Computed values

alpha-CTa2 (space group P-3m1), P = 7.5 GPa
functional: r2SCAN
V/N: 13.5 Å^3/atom
measured: CTa2 (P-3m1) at ambient pressure: volume = 13.77 Å³/atom (293 K, diffraction)

zinc tantalate (ZnTa2O6) (space group C2), ε_biax = +1.2% in the (001) plane
functional: r2SCAN
V/N: 12.6 Å^3/atom
measured: unstrained ZnTa2O6 (Pbcn): volume = 11.32 Å³/atom (diffraction)

AuRuTa4 (space group P4/mmm)
functional: rMS-RPBEl
V/N: 17.1 Å^3/atom

ordered CuIn0.5Al0.5S1.5Te0.25Se0.25 (space group P1), P = 1.5 GPa
functional: PBEsol
V/N: 20.4 Å^3/atom

Fe11Ir4Mn (space group Pm-3m), ε_biax = -1.6% in the (001) plane
functional: r2SCAN
V/N: 12.7 Å^3/atom

dizirconium silicide (Zr2Si) (space group I4/mcm), uniaxially strained by -0.75% along [001]
functional: r2SCAN
V/N: 19.3 Å^3/atom
measured: unstrained Zr2Si (I4/mcm): volume = 19.39 Å³/atom (diffraction)

PbSe8Zr5 (space group C2/m)
functional: r2SCAN+rVV10
V/N: 23.6 Å^3/atom

FeHfMnRh (space group F-43m)
functional: PET-OMat-S (machine-learned potential)
V/N: 14.6 Å^3/atom